{"compound": "tetragonal Ba2CuSi2O7", "space_group": "P-421m, No. 113", "system": "under 6 GPa", "method": "r2SCAN0", "largest spin moment on one atom [μB]": 0.818}
{"compound": "orthorhombic Ga4BSbAs4", "space_group": "Imm2, No. 44", "method": "DFT-PBEsol", "volume [Å³/atom]": 21.8}
{"compound": "orthorhombic tin monoxide", "space_group": "Pmn21, No. 31", "method": "r2SCAN+D3(BJ)", "remark": "doubtful", "lattice constant b [Å]": 5.743, "lattice constant c [Å]": 4.042}
{"compound": "cubic RuVCoGa", "space_group": "F-43m, No. 216", "system": "same cell size and shape as RuFeCoGa", "method": "DFT (LDA)", "density of states within about 0.2 eV of the Fermi level [states/eV per atom]": 1.063, "mean Fermi velocity [10⁵ m/s]": 1.769, "spin polarisation near the Fermi level [%]": 51.65, "largest spin moment on one atom [μB]": 0.497}
{"compound": "C6H12O6Re2S2", "space_group": "P-1", "system": "at 8 GPa", "method": "rVV10", "remark": "doubtful", "mean electron effective mass [m_e]": 1.90}
{"compound": "triclinic Y4In3GaO12", "space_group": "P-1, No. 2", "method": "OFR2", "computed band gap [eV]": 2.96}
{"compound": "cubic MnRhCoGe", "space_group": "F-43m, No. 216", "system": "-2% strain applied along the [111] axis", "method": "DFT (LDA)", "net magnetic moment [μB/atom]": 1.24, "observed": "MnRhCoGe (LiMgPdSn-type (Y-type) cubic Heusler, F-43m): saturation moment per atom 1.225 μB (5 K, vibrating sample magnetometry up to 50 kOe)"}
{"compound": "tetragonal Na3SeO4F", "space_group": "I4/mcm, No. 140", "method": "SevenNet-0 (machine-learned potential)", "formation energy [eV/atom]": -1.61}
{"compound": "cubic barium aluminum niobate", "space_group": "Fm-3m, No. 225", "method": "MGGAC", "remark": "doubtful", "hole mass (harmonic mean over directions) [m_e]": 1.232}
{"compound": "orthorhombic CaCu3O4", "space_group": "Cmmm, No. 65", "method": "DFT-r2SCAN", "lattice constant a [Å]": 5.421, "lattice constant b [Å]": 10.83, "lattice constant c [Å]": 3.271, "density [g/cm³]": 5.097, "mean distance to the nearest neighbour [Å]": 1.990, "shortest distance from O to its first shell of neighbours [Å]": 1.917}
{"compound": "TaGeW2Si2", "space_group": "Amm2", "system": "at 20 GPa", "method": "DFT-r2SCAN", "density of states within about 0.2 eV of the Fermi level [states/eV per atom]": 0.515}
{"compound": "monoclinic HfTiTa2Si8", "space_group": "P2, No. 3", "system": "+6.75% shear, axes [001] and [010]", "method": "DFT-r2SCAN", "density of states within about 0.4 eV of the Fermi level [states/eV per atom]": 0.254, "energy relative to the unstrained cell [meV/atom]": 21.71, "shear stress [GPa]": 7.026}
{"compound": "orthorhombic lanthanum lutetium oxide", "method": "DFT-HSE06", "computed smallest direct gap [eV]": 6.399, "observed": "optical gap 5.6 eV (at an unstated temperature, on a single crystal)"}
{"compound": "orthorhombic In3Al2P3Sb2", "space_group": "Imm2, No. 44", "system": "+1% strain along the [100] axis, no transverse cell relaxation", "method": "DFT-r2SCAN", "computed band gap [eV]": 0.81}
{"compound": "tetragonal Au6Si", "space_group": "P4/mmm, No. 123", "method": "DFT-r2SCAN", "bulk modulus [GPa]": 144}
{"compound": "tetragonal Ti5Co4Ag", "space_group": "P4/mmm, No. 123", "method": "EAM (force field)", "remark": "doubtful: it relaxed to a cell whose proportions differ from the given one's by over 8%", "shear modulus (Hill average) [GPa]": 39.71, "Young's modulus (Hill average) [GPa]": 108.0, "elastic constant C11 [GPa]": 174.6, "elastic constant C12 [GPa]": 84.95, "elastic constant C13 [GPa]": 124.2, "elastic constant C33 [GPa]": 145.0}